Computed values

PBE+D3 predicts that Y2Mo4O15 [P2_1/c] (remark: D3 may have made this false) has a lattice parameter a of 6.840 Å, a lattice parameter b of 9.617 Å, a c of 10.565 Å and a ∠(a, c) of 105.42 °. In experiments on it, a = 6.811, b = 9.583, c = 10.512 Å (monoclinic, single crystal, 293 K, single-crystal X-ray diffraction, on the paper's own axes). HSE06+D3 predicts that chalcopyrite zinc tin diarsenide has a lattice parameter a of 5.799 Å and a c of 11.621 Å. Experiment gives it a = 5.851, c = 11.704 Å (chalcopyrite, 298 K). r²SCAN0 predicts that silver tungsten oxide [Pnn2] (remark: without LO-TO splitting) has a highest Γ-point phonon frequency of 934 cm-1. Experiment gives Ag2WO4 (Fd-3m) a highest zone-centre phonon of 912 cm⁻¹ (powder, micro-Raman). revPBE+D3 gives B2 YRh a formation energy from the elements of -0.83 eV/atom. When it is measured, the formation enthalpy is -152.2 kJ/mol (powder, direct synthesis calorimetry at 1473 K). optB88-vdW predicts that orthoferrite samarium ferrite [Pnma] has a formation energy from the elements of -2.67 eV/atom. As measured, SmFeO3 (Pnma) has a formation enthalpy of -1355 kJ/mol (298.15 K, solid-state electrochemical cells and DSC). revPBE gives BaNd2CuO5 [P4/mbm] (remark: 4f moments left out) a local spin moment on Cu of 0.55 μ_B. PBE0 predicts that cubic cerium(IV) oxide (remark: without LO-TO splitting) has a highest Γ-point phonon frequency of 451 cm-1. Experiment gives it a highest zone-centre phonon of 462 cm⁻¹ (cubic fluorite, powder, Raman spectroscopy). SCAN predicts that copper(I) chromite [R-3m] has a local spin moment on Cr of 2.38 μ_B. In the lab, it shows an ordered moment of 2.8 μB (for Cr, give or take 0.2, the largest moment of an elliptical helix, at 5 K, by neutron diffraction, on a single crystal). OFR2 gives NaCl-type strontium monoselenide a formation energy from the elements of -2.18 eV/atom. When SrSe (Fm-3m) is measured, the formation enthalpy is -95 kcal/mol (NaCl type, 298 K). revPBE gives orthorhombic Fe7C3 [Pnma] a compression modulus of 227 GPa. Measurements on Fe7C3 (hexagonal, ferromagnetic, P63mc) find a bulk modulus of 201 GPa (300 K, powder XRD in diamond-anvil cell and multi-anvil press). r²SCAN0 predicts that Fe2P [P-62m] has a local spin moment on Fe of 3.23 μ_B. When it is measured, the ordered moment is 1.7 μB (single crystal, for Fe, 77 K, polarized neutron diffraction at liquid-nitrogen temperature). BEEF-vdW gives YBCO (Ba2YCu3O7) a formation energy from the elements of -1.85 eV/atom. As measured, Ba2YCu3O7 (Pmmm) has a formation enthalpy of -2660 kJ/mol, or -2.12 eV/atom (solution calorimetry). PBE+D3 gives CsSc(SeO3)2 [Pnma] a calculated band-gap energy of 4.27 eV. As measured, it has an optical gap of 5.2 eV (298 K, UV-vis diffuse reflectance). revPBE+D3 gives LiGdF4 [I41/a] an elastic constant C33 of 142 GPa, an elastic constant C44 of 34.4 GPa and an elastic constant C66 of 23.8 GPa. optB86b-vdW predicts that orthorhombic lanthanum orthoferrite has a lattice parameter a of 5.424 Å, a lattice parameter b of 7.680 Å and a c of 5.483 Å. When it is measured, a = 5.565, b = 7.855, c = 5.556 Å (orthorhombic perovskite, Pnma setting, powder X-ray diffraction, on the paper's own axes). HSEsol gives cadmoindite (cadmium thioindate) a formation energy from the elements of -0.75 eV/atom. OFR2 predicts that Tl2TeI6 [P21/c] has a lattice parameter a of 7.664 Å, a lattice parameter b of 8.359 Å, a c of 13.439 Å and a ∠(a, c) of 124.05 °. Measurements on Tl2TeI6 (P21/c) find a = 7.765, b = 8.174, c = 13.756 Å (X-ray powder diffraction, on the paper's own axes). B3LYP predicts that MnP-type chromium monoarsenide has a local spin moment on Cr of 3.06 μ_B and a local spin moment on As of 0.00 μ_B. Experiment gives it an ordered moment of 1.7 μB (MnP type, for Cr, double-helical magnetic order). DFT-HSE06 gives BaDy2CuO5 [Pnma] a formation energy from the elements of -2.84 eV/atom. r²SCAN+D4 gives osmium diselenide [Pa-3] a cell volume per atom of 18.0 Å³/atom. Measurements on it find a volume of 17.52 Å³/atom (diffraction). B3LYP gives tetraboron carbide [Cm] a lattice parameter a of 8.761 Å, a lattice parameter b of 5.606 Å, a c of 5.060 Å and a ∠(a, c) of 118.92 °. SCAN gives orthorhombic silicon(IV) sulfide [Ibam] a formation energy from the elements of -0.77 eV/atom. When it is measured, the formation enthalpy is -0.8658 eV/atom (298 K). RPBE gives C15 CaAl2 [Fd-3m] a lattice parameter a of 8.093 Å. As measured, it has a = 8.04 Å (C15 (Cu2Mg type), diffraction). PBE+D3 gives Y-124 (Y-124) a net magnetization of 0.00 Bohr magnetons per atom.